crystal	space group	system	method	result	experiment
tetragonal FeCa$_2$O$_3$Cl	P4/nmm, No. 129	-	GGA-PBEsol	density of electronic states g(E) within roughly 0.4 eV on either side of the Fermi level 0.396 states/eV per atom; near-E$_F$ spin polarization -68.67 %; largest local spin magnetic moment μ$_{spin}$ 3.382 μB	ordered moment = 3.89 μB (for Fe, 4 K, neutron powder diffraction)
orthorhombic AgAlTe$_2$ (silver aluminum telluride)	Pna2$_1$, No. 33	-	GGA-PBEsol	m$_e$* 0.11 m_e	-
GaAuTe2	R-3m	-	GGA-PBEsol	volume per atom 23.6 Å³/atom	-
tetragonal AlAg$_4$Sc$_5$	P4/mmm, No. 123	+1.5% equibiaxial strain in (100), other strain components zero	HSE	calculated VBM–CBM gap 0.00 eV	-